DFT results

- AgInTe2 (R3m): MACE-MPA-0 (machine-learned potential) heat of formation -0.3 eV per atom [experiment: AgInTe2 (I-42d): formation enthalpy -115 kJ/mol (at 298 K, by electromotive force measurements)]
- TaWCrC (P-3m1), -1.2% uniaxial strain along [0001]: optB88-vdW volume 13 Å^3/atom
- Al<sub>2</sub>Cu (P-3m1), +1% biaxial strain in the (0001) plane: WC volume 15 Å^3/atom [experiment: unstrained Al2Cu (I4/mcm): volume 14.96 Å³/atom (diffraction)]
- H (I4/mmm), -1.2% uniaxial strain along [001]: rev-vdW-DF2 E<sub>strained</sub> − E<sub>unstrained</sub> 0.146 meV/atom, applied uniaxial stress (σ > 0 for tension) -0.031 GPa